{"compound": "rock-salt ZrN", "space_group": "Fm-3m", "method": "DFT (PBEsol)", "density of states within about 0.4 eV of the Fermi level [states/eV per atom]": 0.328, "shear modulus (Hill average) [GPa]": 159.1, "Young's modulus (Hill average) [GPa]": 399.0, "elastic constant C11 [GPa]": 579.8, "elastic constant C12 [GPa]": 115.4, "elastic constant C44 [GPa]": 123.0, "measured": "shear modulus = 153 GPa (rock salt, average shear modulus), Young's modulus = 510 GPa (fcc), C11 = 471 GPa (295 K, neutron scattering), C12 = 88 GPa (295 K, neutron scattering), C44 = 138 GPa (295 K, neutron scattering)"}
{"compound": "orthorhombic CoFe", "space_group": "Cmmm", "system": "neutral Fe antisite on the Co site (FeCo), 32-atom host supercell", "method": "DFT (PBEsol)", "density of states within about 0.4 eV of the Fermi level [states/eV per atom]": 0.876, "spin polarisation near the Fermi level [%]": -56.27, "net spin moment of the cell [μB]": 70.33, "largest spin moment on one atom [μB]": 2.594}
{"compound": "monoclinic HfN2Ti", "space_group": "P2/m", "system": "neutral vacancy on the Ti sublattice (VTi) (site 2 of 2), 24-atom host supercell", "method": "DFT (PBEsol)", "density of states within about 0.4 eV of the Fermi level [states/eV per atom]": 0.317}
{"compound": "Nb4WCN4", "space_group": "P3m1", "system": "neutral N vacancy (site 3 of 4), 40-atom cell", "method": "DFT (PBEsol)", "density of states within about 0.4 eV of the Fermi level [states/eV per atom]": 0.328}
{"compound": "Nb3VN4", "space_group": "P-6m2", "system": "C substituting for N (next to 6 Nb), 25% C", "method": "DFT-LDA", "density of states within about 0.4 eV of the Fermi level [states/eV per atom]": 0.376}
{"compound": "hexagonal Se4TaTi", "space_group": "P-6m2", "method": "r2SCAN meta-GGA", "density of states within about 0.4 eV of the Fermi level [states/eV per atom]": 0.545}
{"compound": "Fe4Pt3Pd", "space_group": "Cmmm", "system": "Ni substituting for Pt (next to 8 Fe, 2 Pd and 2 Pt), 16.7% Ni", "method": "PW91", "density of states within about 0.4 eV of the Fermi level [states/eV per atom]": 0.760, "spin polarisation near the Fermi level [%]": -46.17, "net spin moment of the cell [μB]": 26.29, "largest spin moment on one atom [μB]": 2.936}
{"compound": "Si4GeC2Sn", "space_group": "Cm", "method": "r2SCAN meta-GGA", "density of states within about 0.4 eV of the Fermi level [states/eV per atom]": 0.107}